First-principles data

* Sn6Mn6Mg in P6/mmm, hexagonal, AFM stacking of FM (0001) layers: GGA-PBE magnetic moment per atom 0.00 μB per atom
* bcc Fe in Im-3m: GGA-PBEsol magnetic moment per atom 2.13 μB per atom; vs lab value: saturation moment per atom = 2.2 μB (bcc)
* Zr3C2N in P63/mcm: PET-OMat-S (machine-learned potential) Hill-averaged shear modulus GH 148.5 GPa, Hill-averaged Young's modulus 365.3 GPa, configurational energy (P6322 ordering taken as zero) -29.36 meV per atom
* BC2N in Pmm2: PBE+D3 (remark: without LO-TO splitting) highest Γ-point phonon frequency 1226 1/cm
* CsRbClI in P4mm, -2.4% biaxial strain in the (001) plane: GGA-PBEsol (remark: without LO-TO splitting) highest Γ-point phonon frequency 105 1/cm
* NbScBa2O6 in Pmm2, orthorhombic, biaxially strained by -1.2% in the (010) plane: r²SCAN orientationally averaged effective hole mass (harmonic average) 1.653 m₀, elastic strain energy 4.076 meV per atom, direction-averaged in-plane stress σip (positive for tension) -3.613 GPa
* AlCuCo in Fmmm, orthorhombic: EAM (force field) (remark: doubtful: it relaxed to a cell whose proportions differ from the given one's by over 8%; without LO-TO splitting) highest Γ-point phonon frequency 338 1/cm
* Ga2Hg in I4/mcm, tetragonal, at the lattice parameters of AuGa2: LDA (VWN) N(E) within ~0.2 eV of EF 0.366 states/eV per atom
* VTi2TaO8 in Cm, monoclinic: r²SCAN mean atomic volume 12.4 A^3/atom
* 4H-SiC in P63mc, -1% uniaxial strain along [0001]: GGA-PBE calculated band gap Eg 2.24 eV; vs lab value: unstrained SiC (4H polytype, P63mc): band gap = 3.26 eV
* MnCdSe2 in Cm, monoclinic, under uniaxial strain of +0.75% in the [001] direction: DFT-LDA magnetic moment per atom 0.00 μB per atom
* Al4Rh in I4/m, tetragonal: MACE-MPA-0 (machine-learned potential) mean atomic volume 14.9 A^3/atom
* WNb2Ta2C5 in R-3m, rhombohedral: GGA-PBE (remark: doubtful: the k-mesh, or the interpolation on it, may be too coarse) N(E) within ~0.2 eV of EF 0.367 states/eV per atom
* TiZrBa2O6 in Fm-3m, cubic, +1% [001] uniaxial strain, lateral dimensions fixed: PET-MAD-S 1.6 (machine-learned potential) elastic strain energy 1.289 meV per atom, uniaxial stress (tension positive) 2.927 GPa
* Ni4CoSi10 in I4/m, tetragonal: rSCAN (remark: doubtful: it includes the strain energy of another functional's geometry) formation enthalpy -0.37 eV atom⁻¹
* ZrHfSe4 in Cmmm, orthorhombic: r²SCAN mass density 6.168 g cm⁻³, mean NN distance 2.633 angstrom, lattice constant a 9.049 angstrom, cell parameter along the b axis 9.057 angstrom, cell parameter along the c axis 3.847 angstrom, average Se-site bond length (3 nearest neighbors) 2.665 angstrom
* W3ZrSi2Ge2 in Pmm2, orthorhombic: GGA-PBEsol formation enthalpy -0.10 eV atom⁻¹
* AlGaInAs3 in Imm2, orthorhombic: PET-OMAD-S (machine-learned potential) Hill-averaged shear modulus GH 30.24 GPa, Hill-averaged Young's modulus 77.88 GPa
* Mn2Ge2Se2TeS in Pm, monoclinic: rVV10 (remark: not the ground state) mean atomic volume 23.1 A^3/atom
* GaRbH4 in I-4m2, tetragonal, +4.5% shear, axes [001] and [110]: HSE06@PBE calculated direct band gap 4.954 eV
* CuCaOS in Pmmm, orthorhombic, at a pressure of 3 GPa: GGA-PBE maximum distance from Cu to its first-shell neighbors 2.201 angstrom, volumetric change -4.029 %
* W2TeMoO12 in Pmmm, orthorhombic, at a pressure of 4.5 GPa: DFT-LDA (remark: doubtful: the gap is so narrow that the bands may be crossed or inverted) calculated direct band gap 0.269 eV
* Sn2CdO3 in C2/m, monoclinic, under uniaxial strain of +1.2% in the [010] direction: GGA-PBE orientationally averaged effective hole mass (harmonic average) 1.886 m₀, elastic strain energy 1.067 meV per atom, uniaxial stress (tension positive) 1.516 GPa
* MgGeSSe in R3m: revPBE mean atomic volume 21.3 A^3/atom